- LiRh2NiC [P4/mmm], at the lattice parameters of MgRh2NiC: MS1 magnetic moment per atom 0.2 Bohr magnetons per atom
- Mn3Ni2 [P4/mmm]: DFT-LDA (remark: doubtful) magnetic moment per atom 1.8 Bohr magnetons per atom
- DyFe2O6 [P-31m]: PBEsol+SOC magnetic moment per atom 0.0 Bohr magnetons per atom
- RuCoAl [Cmcm], -1.6% biaxial strain in the (001) plane: HSE12 magnetic moment per atom 0.9 Bohr magnetons per atom
- MnCdSe2 [R-3m], on the lattice of MnHgSe2: HSE magnetic moment per atom 0.8 Bohr magnetons per atom
- CrAu5 [Cmmm], at the lattice parameters of WAu5: GGA-PBEsol magnetic moment per atom 0.7 Bohr magnetons per atom
- MnCo2Ge [Fm-3m], +1.6% uniaxial strain along [111], other dimensions held: GGA-PBEsol magnetic moment per atom 1.3 Bohr magnetons per atom; vs observed: unstrained MnCo2Ge (Fm-3m): saturation moment per atom 1.278 μB (saturation magnetisation)
- full-Heusler MnPd2Ge: r²SCAN+rVV10 magnetic moment per atom 1.1 Bohr magnetons per atom; vs observed: saturation moment per atom 0.8 μB
- Rb2MoOBr5 [I4mm], at the lattice parameters of Cs2MoOBr5: mBEEF magnetic moment per atom 0.1 Bohr magnetons per atom
- Ba2CoSn [R3m]: DFT-LDA magnetic moment per atom 0.0 Bohr magnetons per atom
- SrCuO6I [P312]: PBEsol+SOC magnetic moment per atom 0.2 Bohr magnetons per atom
- IrPdO4 [Cmmm], +1.5% (001) biaxial strain: r²SCAN magnetic moment per atom 0.2 Bohr magnetons per atom
- Ni4Mn3Cu [Fmm2]: r²SCAN magnetic moment per atom 1.7 Bohr magnetons per atom
- MoVTe4 [P-6m2]: GGA-PBEsol magnetic moment per atom 0.2 Bohr magnetons per atom
- Sr4CoCuAg2N2 [I4/mmm]: HSE magnetic moment per atom 0.2 Bohr magnetons per atom
- NaFeSe2 [I-4m2]: DFT-LDA (remark: not the ground state) magnetic moment per atom 0.0 Bohr magnetons per atom